Task: estimate the DFT-LDA result for a two-dimensional crystal of InAlS3 (Cmc21, orthorhombic) (thickness of 3 layers).
Answer: calculated band gap 1.99 eV

Task: estimate the GGA-PBEsol result for the (110) surface of Bi3Te2Se2 (C2/m) (8.3 Å film).
Answer: calculated band gap 0.00 eV

Task: estimate the MS0 result for the (11-20) surface of ordered MgSe0.5Te0.5 (R-3m, rhombohedral) (10.0-Å-thick slab).
Answer: calculated band gap 0.96 eV

Task: estimate the DFT-LDA result for ordered Al0.25Ga0.75P0.5As0.5 (I4/mmm, tetragonal).
Answer: calculated band gap 0.00 eV

Q: What does HSE give for the (110) surface of TaIrSi (Pnma, orthorhombic) (8.1-Å-thick slab)?
A: The calculated band gap is 0.00 eV.

Task: estimate the HISS result for the (11-20) surface of Mg2NiSi (P63/mmc, hexagonal) (6.1-Å-thick slab).
Answer: calculated band gap 0.00 eV

Experiment gives RbCaF3 (Pm-3m) a band gap of 10.9 eV.
Task: estimate the HISS result for rubidium calcium trifluoride (P4/mbm, tetragonal).
Answer: calculated band gap 9.78 eV

Task: estimate the HSE result for the (110) surface of SrScCuSSe2 (Cmcm, orthorhombic) (3.7-Å-thick slab).
Answer: calculated band gap 1.99 eV

Task: estimate the HSE result for RhCo2Ni (P3m1, trigonal).
Answer: calculated band gap 0.00 eV

Task: estimate the r²SCAN result for the (010) surface of RuIrCo3 (Imm2, orthorhombic) (3.5-Å-thick slab).
Answer: calculated band gap 0.00 eV

Task: estimate the sX-LDA result for the (100) surface of KNaCdSnS4 (I-4) (17.4 Å film).
Answer: calculated band gap 2.42 eV

Task: estimate the HSE result for the (10-10) surface of Y3CoAl3Sn2 (P-62m, hexagonal) (12.4-Å-thick slab).
Answer: calculated band gap 0.00 eV

Experimentally, NbN (phase not stated) has a band gap of 0 eV (a metal, no gap).
Task: estimate the HSE result for niobium mononitride (I41md, tetragonal).
Answer: calculated band gap 0.89 eV

Task: estimate the r²SCAN+SOC result for La2Ir2Ga3 (C2/m, monoclinic).
Answer: calculated band gap 0.00 eV

Task: estimate the HSE result for BeZn3S4 (P-43m, cubic).
Answer: calculated band gap 3.94 eV

Task: estimate the GGA-PBEsol result for the (110) surface of GaAlBi2 (I-42d) (6.7 Å film).
Answer: calculated band gap 0.00 eV